DFT results

- monoclinic CH$_{7}$N$_{7}$O$_{4}$ (Pc, No. 7), biaxial ε$_{∥}$ = +1.2%, (001) plane: PET-OMAD-S+D3(BJ) (machine-learned potential) average volume per atom 8.9 Å³ per atom [measured: unstrained CH7N7O4 (Pc): volume 9.59 Å³/atom (293 K, diffraction)]